DFT results

Sr2CuSn3 in Cm was studied in vdW-DF-cx, where its DOS near E_F (about ±0.2 eV) equals 0.475 states/eV per atom.

Sn2MgS3 in P-3m1, trigonal was studied in DFT (PBEsol), where its DOS near E_F (about ±0.2 eV) equals 0.040 states/eV per atom, its Voigt–Reuss–Hill shear modulus equals 32.09 GPa, its Hill Young's modulus E_H equals 82.87 GPa, its second-order elastic constant C11 equals 102.3 GPa, its second-order elastic constant C12 equals 40.80 GPa and its second-order elastic constant C13 equals 52.23 GPa.

full-Heusler GaMnCo2 was studied in rMS-RPBEl, where its DOS near E_F (about ±0.2 eV) equals 0.577 states/eV per atom, its mean Fermi speed equals 2.265 10⁵ m/s, its DOS spin polarization near E_F equals 59.05 % and its maximum local spin moment equals 2.821 Bohr magnetons. When it is measured, the ordered moment is 3 μB (L21, for Mn).

Ga2Sb in P63/mmc was studied in DFT (r2SCAN) (remark: doubtful), where its DOS near E_F (about ±0.2 eV) equals 0.367 states/eV per atom.

GaPtCoTi in I-4m2, tetragonal (under an applied pressure of 4 GPa) was studied in DFT (PBEsol), where its DOS near E_F (about ±0.2 eV) equals 0.435 states/eV per atom and its mean Fermi speed equals 2.214 10⁵ m/s.

Pd (-0.75% (111) biaxial strain) was studied in HISS, where its DOS near E_F (about ±0.2 eV) equals 1.357 states/eV per atom and its mean Fermi speed equals 3.979 10⁵ m/s.

Within hybrid DFT (HSE06), LaPtGe2Al in I4mm, tetragonal is found to have a DOS near E_F (about ±0.2 eV) of 0.295 states/eV per atom.

Within PBEsol+U+SOC, Sn2PtSrSi in I4mm, tetragonal (at the lattice parameters of BaPtSn2Si) is found to have a DOS near E_F (about ±0.2 eV) of 0.289 states/eV per atom.

BaCd2AgSi in I4mm was studied in r2SCAN+SOC, where its DOS near E_F (about ±0.2 eV) equals 0.348 states/eV per atom.

VHfSe2Te2 in P-3m1, trigonal was studied in rVV10, where its DOS near E_F (about ±0.2 eV) equals 0.645 states/eV per atom, its DOS spin polarization near E_F equals 66.60 %, its Voigt–Reuss–Hill shear modulus equals 16.61 GPa, its Hill Young's modulus E_H equals 43.45 GPa, its second-order elastic constant C11 equals 69.59 GPa and its second-order elastic constant C12 equals 35.70 GPa.

Co2KP2 in I4/mmm, tetragonal was studied in r2SCAN+rVV10, where its DOS near E_F (about ±0.2 eV) equals 0.380 states/eV per atom.

Cu2NiAl in Pmm2, orthorhombic was studied in MN12-SX, where its DOS near E_F (about ±0.2 eV) equals 0.251 states/eV per atom and its mean Fermi speed equals 9.692 10⁵ m/s.

IrLaCa in P3m1, trigonal (at the lattice parameters of SrLaIr) was studied in hybrid DFT (HSE06), where its DOS near E_F (about ±0.2 eV) equals 0.438 states/eV per atom and its mean Fermi speed equals 3.655 10⁵ m/s.

Within optB88-vdW, IrBa2O4 in I4/mmm, tetragonal (uniaxially strained by -1.5% along [110]) is found to have a DOS near E_F (about ±0.2 eV) of 0.554 states/eV per atom, a strain energy per atom of 1.863 meV per atom and a uniaxial stress (tension positive) of -2.724 GPa.

Within DFT-LDA, SnSc2 in I4/mmm, tetragonal is found to have a DOS near E_F (about ±0.2 eV) of 1.792 states/eV per atom and a mean Fermi speed of 2.124 10⁵ m/s.

TlCdSbTe in R3m, rhombohedral was studied in SCAN, where its DOS near E_F (about ±0.2 eV) equals 0.050 states/eV per atom.

SnZnCuTi in Pmmm, orthorhombic was studied in WC, where its DOS near E_F (about ±0.2 eV) equals 0.433 states/eV per atom and its mean Fermi speed equals 4.690 10⁵ m/s.

Within HISS, SnIn2Ni3 in P6/mmm, hexagonal is found to have a DOS near E_F (about ±0.2 eV) of 0.343 states/eV per atom.

Within DFT-LDA, InZnSr4 in P4/mmm, tetragonal is found to have a DOS near E_F (about ±0.2 eV) of 0.815 states/eV per atom.

Within r2SCAN+SOC, HfNb2TaN4 in Pmm2, orthorhombic (at the lattice parameters of TaNb2VN4) is found to have a DOS near E_F (about ±0.2 eV) of 0.347 states/eV per atom.

Within hybrid DFT (HSE06), AlGa2In in Pmmm, orthorhombic (remark: doubtful: the k-mesh, or the interpolation on it, may be too coarse) is found to have a DOS near E_F (about ±0.2 eV) of 0.340 states/eV per atom and a mean Fermi speed of 10.54 10⁵ m/s.

Within DFT (PBEsol), SbTe in I4/mmm, tetragonal is found to have a DOS near E_F (about ±0.2 eV) of 0.420 states/eV per atom and a mean Fermi speed of 11.15 10⁵ m/s.

Within DFT (PBEsol), TaTiPd2 in P4mm is found to have a DOS near E_F (about ±0.2 eV) of 0.485 states/eV per atom, a mean Fermi speed of 4.045 10⁵ m/s, a Voigt–Reuss–Hill shear modulus of 72.50 GPa, a Hill Young's modulus E_H of 193.3 GPa, a second-order elastic constant C11 of 244.3 GPa and a second-order elastic constant C12 of 178.8 GPa.

BaGaSi in P-6m2 (on the lattice of BaCuSi) was studied in hybrid DFT (HSE06), where its DOS near E_F (about ±0.2 eV) equals 0.350 states/eV per atom and its mean Fermi speed equals 6.019 10⁵ m/s.

L12 Pt3In in Pm-3m (+2.25% uniaxial strain along [111], other dimensions held) was studied in SCAN+rVV10, where its DOS near E_F (about ±0.2 eV) equals 0.674 states/eV per atom, its mean Fermi speed equals 4.104 10⁵ m/s, its strain energy per atom equals 7.741 meV per atom and its uniaxial stress (tension positive) equals 7.373 GPa.

Pt2Ge in P63/mmc was studied in hybrid DFT (HSE06), where its DOS near E_F (about ±0.2 eV) equals 0.359 states/eV per atom.

Within rSCAN, Al3CuAg2 in P-3m1, trigonal (at the lattice parameters of Pd2CuAl3) is found to have a DOS near E_F (about ±0.2 eV) of 0.312 states/eV per atom.

Within rev-vdW-DF2, W3Ta in Immm, orthorhombic (+2% (001) biaxial strain) is found to have a DOS near E_F (about ±0.2 eV) of 0.383 states/eV per atom, a mean Fermi speed of 7.523 10⁵ m/s, a strain energy per atom of 18.08 meV per atom and a mean in-plane stress (negative in compression) of 8.599 GPa.

Within SG4, γ''-NbNi3 in I4/mmm (+1% uniaxial strain along [110]) is found to have a DOS near E_F (about ±0.2 eV) of 0.419 states/eV per atom, a mean Fermi speed of 4.019 10⁵ m/s, a strain energy per atom of 0.949 meV per atom and a uniaxial stress (tension positive) of 2.710 GPa.

Within WC, CdRh2Sn in Fm-3m is found to have a DOS near E_F (about ±0.2 eV) of 0.665 states/eV per atom and a mean Fermi speed of 3.742 10⁵ m/s.

Within optB88-vdW, Co2B in I4/mcm, tetragonal (under an applied pressure of 8 GPa) is found to have a DOS near E_F (about ±0.2 eV) of 1.039 states/eV per atom, a DOS spin polarization near E_F of -49.46 % and a maximum local spin moment of 0.864 Bohr magnetons. As measured, Co2B (tetragonal CuAl2-type, I4/mcm) at ambient pressure has an ordered moment of 0.8 μB (for Co).

FeNi5 in P4/mmm was studied in BLYP+SOC, where its DOS near E_F (about ±0.2 eV) equals 1.259 states/eV per atom, its maximum local spin moment equals 2.565 Bohr magnetons and its largest absolute orbital contribution to an atom's magnetic moment equals 0.056 Bohr magnetons.